crystal & symmetry & system & theory & result & experiment \\
\hline
YTaO4 & P21/c & - & DFT (PBE) & mean atomic volume 13 A^3/atom & YTaO4 (P2/c): volume 12.25 Å³/atom (diffraction) \\
SiGe & P3m1 & S substituting for Ge (site 3 of 6), 1 in 18 & PET-OMat-S (machine-learned potential) & substitutional energy 1.3 eV & - \\
B1 RbCl(001) & - & 13.1 Å film & DFT (PBEsol) & EA 1.3 eV & RbCl (Fm-3m): electron affinity 0.5 eV (film, photoelectric yield with synchrotron radiation) \\
SnGeSTe & R3m & (11-20) surface, 8.3 Å film & HSE06@PBE & calculated Eg 1.1 eV & - \\
SnSSe & C2/m, No. 12 & two-dimensional structure, 3 layers & PBE+D3 & EA 5.3 eV & - \\
orthorhombic PdSi(001) & - & 18.3 Å film & MACE-MPA-0 (machine-learned potential) & γ_surf 1.5 J/m^2 & - \\
Zn2Mg2SiGeO8 & Imm2, No. 44 & - & SevenNet-0 (machine-learned potential) & arithmetic mean of the Voigt and Reuss shear moduli 80.44 GPa; Young's modulus (Voigt–Reuss–Hill average) 208.7 GPa; maximum zone-centre phonon frequency ω_max of the modelled cell 767.4 1/cm; energy of mixing ΔE_mix (reference states: MgZnSiO4 and MgZnGeO4, both in space group Imma) 2.345 meV atom⁻¹; Poisson's ratio (Hill) 0.297; polycrystalline longitudinal sound velocity 7.674 km s⁻¹ & - \\
SnGe(11-20) & P3m1, No. 156 & 8.6 Å film, hydrogen-capped & DFT (PBEsol) & ionisation energy 4.5 eV & - \\
Co4ScSm & F-43m, No. 216 & - & DFT (r2SCAN) & magnetization M 1.7 Bohr magnetons per atom & - \\
gamma-P3N5(100) & Imm2, No. 44 & 6.5 Å film & PET-OMat-S (machine-learned potential) & γ_surf 3.1 J/m^2 & - \\
Zn2SSe(010) & Cm, No. 8 & 7.8 Å film & DFT (LDA) & EA 3.5 eV & - \\
Pb4InTe5(100) & I4/mmm, No. 139 & 4.5 Å film & r2SCAN+SOC & work function 4.1 eV & - \\
HfZrO4 & Pc & - & DFT (PBE) & calculated largest energy gap near the Fermi level 3.895 eV; calculated occupied-unoccupied gap 3.895 eV & - \\
Sn3MgO4 & Pmm2, No. 25 & - & DFT (LDA) & min. optical phonon freq. at Γ (imag. as negative) 72.13 1/cm & - \\
hcp Ru(0001) & P63/mmc, No. 194 & 6.4 Å film & DFT (PBE) & work function 5.0 eV & work function 5.52 eV (single crystal, (0001) face, photoemission) \\
Ga2SeS & R3m, No. 160 & two-dimensional structure, 3 layers & PBE+D3(BJ) & cleavage energy 0.3 J/m^2 & - \\